DFT results

Q: What does DFT (LDA) give for NiZn [R-3m]?
A: The cell volume per atom is 11.3 Å3/atom.
Experimentally, NiZn (Pm-3m) has a volume of 12.30 Å³/atom (diffraction).

Task: estimate the GFN1-xTB (tight binding) result for Ga5As4Sb [Cm, monoclinic] (+1.5% axial strain in the [010] direction).
Answer: cell volume per atom 25.2 Å3/atom

Task: estimate the DFT (LDA) result for Al2AsSb [P-4m2] (-3% uniaxial strain along [100]).
Answer: cell volume per atom 24.8 Å3/atom

Task: estimate the PBE+U result for GdZn2Al [R-3m].
Answer: cell volume per atom 19.6 Å3/atom